## MgCdHF3 in Cmcm, orthorhombic, +0.5% biaxial strain in the (001) plane
PBEsol results
volume: 12.5 Å³/atom

## TaMn6Al3As3 in P-6m2, hexagonal, -2.4% biaxial strain in the (0001) plane
PBEsol results
volume: 12.9 Å³/atom

## elpasolite K2NaCrF6
r²SCAN results
net magnetization: 0.30 μB per atom

## Cu in Fm-3m, at 10 GPa
PBEsol results
unit-cell edge length a: 3.504 Å
density ρ: 9.812 g/cm^3
⟨dNN⟩: 2.478 Å
shortest center-to-vertex distance in the Cu coordination polyhedron: 2.478 Å
largest Cu–ligand distance in the first coordination shell: 2.478 Å
(V − V0)/V0: -5.145 %
expt.: Cu (fcc, Fm-3m) at ambient pressure: a = 3.62 Å (300 K), density = 8.93 g/cm³

## ordered Zr0.5Ti0.5N in P-6m2, hexagonal
PET-MAD-S 1.6 (machine-learned potential) results
volume: 10.8 Å³/atom

## double perovskite Ba2ScNbO6 in Fm-3m, cubic, +1.6% biaxial strain in the (001) plane, other dimensions held
PBEsol results
frequency of the lowest Γ-point optical mode (negative values denote imaginary frequencies): 79.64 cm⁻¹
one-third of the trace of the high-frequency dielectric tensor: 5.248
n∞ (orientational average): 2.291
ne − no: 0.009

## HgBe3S2Se2 in Pmm2, orthorhombic
PBEsol+D3(BJ) results
hole conductivity effective mass (directional harmonic mean): 0.628 m_0

## Ta2Be in I4/mcm, tetragonal, on the lattice of Ta2Si
PBEsol results
(ρλ)_c: 9.787 10⁻¹⁶ Ω m²

## AuCu3-type ScIn3 in Pm-3m, cubic
PBEsol results
unit-cell edge length a: 4.455 Å
density ρ: 7.312 g/cm^3
⟨dNN⟩: 3.150 Å
shortest center-to-vertex distance in the In coordination polyhedron: 3.150 Å
largest In–ligand distance in the first coordination shell: 3.150 Å
expt.: a = 4.477 Å (Cu3Au type)

## SrAl2ZrO6 in I-42m
rigid-ion Morse (force field) results
remark: without LO-TO splitting
highest-frequency Γ mode without LO–TO splitting: 886 cm⁻¹

## Ti4Al2CN in P-3m1, -1% biaxial strain in the (0001) plane
PBEsol results
out-of-plane strain ε⊥ for the (0001) orientation: 0.619 %

## C15 TaV2 in Fd-3m
r²SCAN+D3(BJ)+SOC results
theoretical energy band gap: 0.00 eV
expt.: band gap = 0 eV (C-15, a metal, no gap)

## TiO2 in P3221, +1.6% biaxial strain in the (0001) plane
PBE results
volume: 20.3 Å³/atom
expt.: unstrained TiO2 (P42/mnm): volume = 10.39 Å³/atom (diffraction)

## ordered In0.5Al0.5As0.5P0.5 in Pmm2, orthorhombic, +1% uniaxial strain along [100]
LAK results
theoretical lowest direct bandgap: 1.849 eV

## Li4CaN2 in I41/amd, tetragonal
PBEsol results
volume: 12.6 Å³/atom

## ordered Sn0.5Ge0.5 in P63mc, hexagonal, +1.6% uniaxial strain along [11-20]
GFN1-xTB (tight binding) results
strain energy: 1.484 meV atom⁻¹
uniaxial stress (+ tensile, − compressive): 1.067 GPa

## In4Sb3N in P-43m
PBE results
volume: 30.0 Å³/atom

## delafossite CuAlO2 in R-3m
r²SCAN results
effective mass of electrons: 0.68 m_0

## ScBN2 in R-3m
PBE results
remark: doubtful: it includes the strain energy of another functional's geometry
E_f: -0.19 eV/atom

## HfTa3O8 in C2/m, monoclinic
PBE results
E_f: -2.77 eV/atom

## GeHgSTe in P4/mmm, tetragonal
PBEsol results
density of states N(E) averaged over approximately EF ± 0.2 eV: 0.259 states/eV per atom
mean carrier speed at the Fermi energy: 7.168 10⁵ m/s

## SrMgCuSb2 in P3m1, trigonal
LAK results
volume: 28.9 Å³/atom

## ordered WTe1.5S0.5, nanosheet, +3% biaxial strain in its plane
r²SCAN results
remark: doubtful
electron affinity χ: 4.23 eV

## SnS in Pnma, orthorhombic, +2% uniaxial strain along [001], other dimensions held
PBEsol results
remark: without LO-TO splitting
highest-frequency Γ mode without LO–TO splitting: 275 cm⁻¹